First-principles data

In experiments on CrY2SbO7 (pyrochlore, Cr/Sb disordered, Fd-3m), the saturation moment per atom is 0.2355 μB (powder, in a saturating field, SQUID magnetometry). According to HSE06 hybrid DFT, CrY2SbO7 (space group Imma) (remark: the magnetic order is undecided) has a magnetization M of 0.27 μ_B/atom.
According to GGA-PBEsol, CaZn2 (space group P63/mmc) has a shear modulus of 35 GPa and an elastic modulus (E) of 87 GPa.
At the r2SCAN meta-GGA level, Sc12Co6Ga (space group Im-3) shows a formation energy of -0.22 eV atom⁻¹.
According to r2SCAN+rVV10, K4SeI2 (space group Cmce) has an average volume per atom of 45.7 Å³ per atom.
According to r2SCAN meta-GGA, Sn2Be2As3P (space group C2) has a calculated E_gap of 0.99 eV.
According to r2SCAN meta-GGA, Sr2CuO4 (space group I4/mmm) has a shear modulus of 67 GPa and an elastic modulus (E) of 170 GPa.
According to r2SCAN meta-GGA, SnPr2Si2S8 (space group Cc) (remark: 4f moments left out) has a magnetization M of 0.00 μ_B/atom.
At the r2SCAN meta-GGA level, cotunnite-type CaH2(102) surface (space group Pnma) shows a valence band maximum below the vacuum level of 5.36 eV.
In experiments on MgSiN2 (Pna21), the linear thermal expansion coefficient is 3.82 10⁻⁶/K (polycrystal, 300 K). According to a learned potential, quasi-harmonic to first order, on a structure that the potential relaxed and DFT didn't, beta-NaFeO2-type MgSiN2 has an average linear thermal expansion coefficient at 300 K (machine-learning potential) of 3.6 ×10⁻⁶ K⁻¹, an average linear CTE (300–1000 K, MLIP) of 5.4 ×10⁻⁶ K⁻¹, a mean Grüneisen constant at 300 K using a machine-learned force field of 0.83, a MLIP-predicted isochoric thermal pressure coefficient at 300 K of 1.97 MPa/K, an a-axis CTE at 300 K (MLIP) of 2.4 ×10⁻⁶ K⁻¹ and a linear thermal expansion coefficient along the b axis at 300 K from a machine-learned potential of 5.3 ×10⁻⁶ K⁻¹.
At the r2SCAN meta-GGA level, AlFe8(411) surface (space group I4/mmm) shows a surface formation energy of 2.48 J m-2.
At the the RPA on the volume (on r2SCAN's orbitals) level, Zr3Y4O12 (space group P-1) shows a RPA atomic volume of 13.22 Å³ per atom.
At the AFQMC on cohesion (with the RPA's size correction) level, chalcopyrite SnZnAs2 shows a cohesive energy from auxiliary-field quantum Monte Carlo of 2.91 eV atom⁻¹ and a fraction of the cohesive energy due to electron correlation of 55.8 %.
According to r2SCAN meta-GGA, the (10-12) surface of Ba3NiSb2O9 (space group P-3m1) has a valence band maximum below the vacuum level of 5.32 eV.
At the r2SCAN meta-GGA level, Pd6Te (space group R-3m) shows a formation energy of -0.14 eV atom⁻¹.
At the r2SCAN meta-GGA level, AlMnRu2 (space group Fm-3m) shows a formation energy of -0.49 eV atom⁻¹.
Experimentally, SnBaO3 (cubic perovskite, Pm-3m) has a bulk modulus of 178 GPa (powder, high-pressure x-ray diffraction). According to r2SCAN meta-GGA, SnBaO3 (space group R-3) has a B_0 of 104 GPa.
According to r2SCAN meta-GGA, CuGeAsSe (space group Pca21) has a B_0 of 69 GPa.
At the r2SCAN+rVV10 level, Al2Zn2S5 (space group P21) shows a density ρ of 3.12 g/cm^3, a ΔE vs. competing phases of 30 meV/atom and a cohesive energy per atom of 4.04 eV atom⁻¹.
At the AFQMC on cohesion (against r2SCAN+rVV10) level, 1T-GeS2 (space group P-3m1) shows an auxiliary-field quantum Monte Carlo correction to the cohesive energy of -0.07 eV atom⁻¹.
At the r2SCAN meta-GGA level, PdFeSr2O6 (space group R-3) shows a formation energy of -1.92 eV atom⁻¹.
According to r2SCAN meta-GGA, NbTi3C (space group C2/m) has a formation energy of -0.35 eV atom⁻¹.
At the r2SCAN+DMFT at 600 K with a fixed double counting, paramagnetic level, GaNiTm (space group Pnma) (remark: 4f levels left out; 4f moments left out) shows an energy gap from paramagnetic DMFT of 0.0 eV, a correlation-induced mass enhancement calculated with DMFT of 1.10, a Sommerfeld constant per formula unit calculated within DMFT of 4.1 mJ/(mol K²), a largest DMFT instantaneous local moment m_inst along the spin quantisation axis of 1.00 Bohr magnetons and a max. long-lived local moment m_z (DMFT, PM phase) of 0.00 Bohr magnetons.
According to HSE06 hybrid DFT, AlZn2O2N (space group Cmc21) has a calculated E_gap of 3.31 eV.
At the r2SCAN meta-GGA level, Fe17Mn12 (space group I-43m) shows a formation energy of 0.18 eV atom⁻¹.